Calculated properties

| compound | symmetry | system | theory | remark | energy of formation [eV per atom] | measured |
|---|---|---|---|---|---|---|
| SnGe<sub>2</sub>SiO<sub>8</sub> | P2, no. 3 | - | DFT (r2SCAN) | doubtful: it includes the strain energy of another functional's geometry | -2.0 | - |
| In2Al3P5 | Imm2 | - | DFT (r2SCAN) | doubtful: it includes the strain energy of another functional's geometry | -0.6 | - |
| rutile germanium dioxide | - | - | SCAN | doubtful: it includes the strain energy of another functional's geometry | -1.9 | formation enthalpy = -580.1 kJ/mol (298.15 K) |
| monoclinic AlGaO<sub>3</sub> | - | - | DFT (LDA) | - | -2.8 | - |
| CaCu5-type lanthanum pentanickel | - | - | DFT (PBE) | - | -0.3 | formation enthalpy = -161.4 kJ/mol (298 K, Al solution calorimetry) |
| Ca<sub>4</sub>Te<sub>3</sub>Se | Pm-3m, no. 221 | - | PBEsol+D3(BJ) | - | -1.8 | - |
| SnGe<sub>2</sub>Si<sub>5</sub> | Amm2, no. 38 | - | r2SCAN+rVV10 | doubtful: it includes the strain energy of another functional's geometry | 0.1 | - |
| Pb<sub>2</sub>AuCu<sub>3</sub>Zr<sub>3</sub> | P-62m, no. 189 | - | optB88-vdW | - | -0.1 | - |
| BST50 (BaSrTi<sub>2</sub>O<sub>6</sub>) | R3m, no. 160 | - | RPBE | - | -2.9 | - |
| 6R-tantalum disulfide | - | - | optB88-vdW | doubtful: it includes the strain energy of another functional's geometry | -1.3 | TaS2 (phase not stated): formation enthalpy = -84.6 kcal/mol (298 K) |
| silicon arsenide (SiAs) | - | two-dimensional (2D) nanosheet | DFT (LDA) | - | 0.0 | - |
| LuTaS2Se2 | Pm | - | DFT (PBE) | doubtful: it includes the strain energy of another functional's geometry | -1.3 | - |